| Formula | Symmetry | Case | Functional | Remark | Highest optical phonon frequency at Γ [cm^-1] | measured |
|---|---|---|---|---|---|---|
| orthorhombic GaMg2Si | Amm2, No. 38 | -2.25% strain along [100], no Poisson relaxation | DFT (PBEsol) | without LO-TO splitting | 345 | - |
| tetragonal Ag2Cu | P4/nmm, No. 129 | - | EAM (force field) | without LO-TO splitting | 214 | - |
| Nb2PtAl3 | Cmmm | - | BEEF-vdW | without LO-TO splitting | 333 | - |
| tetragonal AgEuFTe | P4/nmm, No. 129 | lattice parameters set to EuAgSeF values | DFT (r2SCAN) | without LO-TO splitting | 297 | - |
| orthorhombic Al5Ru | Pmmm, No. 47 | - | DFT (PBEsol) | without LO-TO splitting | 424 | - |
| L10 AuCu | P4/mmm, No. 123 | uniaxial [110] strain of -1% | EAM (force field) | without LO-TO splitting | 196 | - |
| cubic Ni3Sn | Pm-3m, No. 221 | lattice parameters set to Ni3Ga values | DFT (r2SCAN) | without LO-TO splitting | 340 | - |
| Ti2RuZn | P4/mmm | +2% uniaxial strain along [001], other dimensions held | DFT (PBEsol) | without LO-TO splitting | 298 | - |
| Sr3Sc2Li2O5Se2 | I4/mmm | - | DFT (r2SCAN) | without LO-TO splitting | 760 | - |
| orthorhombic LaPt2Y | Amm2, No. 38 | - | MACE-MPA-0 (machine-learned potential) | without LO-TO splitting | 130 | - |
| rhombohedral Al3AsInN3 | R3m, No. 160 | +1.5% biaxial strain in (0001), no Poisson relaxation | DFT (PBEsol) | doubtful: the k-mesh, or the interpolation on it, may be too coarse; without LO-TO splitting | 699 | - |
| Ba2Fe2Rh2BiAs3 | C2 | - | MACE-MPA-0 (machine-learned potential) | doubtful: it relaxed to a cell whose proportions differ from the given one's by over 8%; without LO-TO splitting | 237 | - |
| trigonal Rh2Ru7 | P-31m, No. 162 | - | MACE-MPA-0 (machine-learned potential) | without LO-TO splitting | 195 | - |
| tetragonal Ge2HgNiY | I-4m2, No. 119 | biaxial ε_∥ = +1.5%, (001) plane | DFT (PBEsol) | without LO-TO splitting | 277 | - |
| tetragonal BaO2 | - | - | DFT (r2SCAN) | without LO-TO splitting | 909 | highest zone-centre phonon 843 cm⁻¹ (powder, Raman) |
| CsReCl6 | R-3 | - | DFT (PBEsol) | without LO-TO splitting | 373 | - |